First-principles data

nickelous oxide (P42/mmc, #131)
functional: PET-OMAD-S (machine-learned potential)
V/N: 10 Å3/atom
expt.: NiO (Fm-3m): volume 9.08 Å³/atom (diffraction)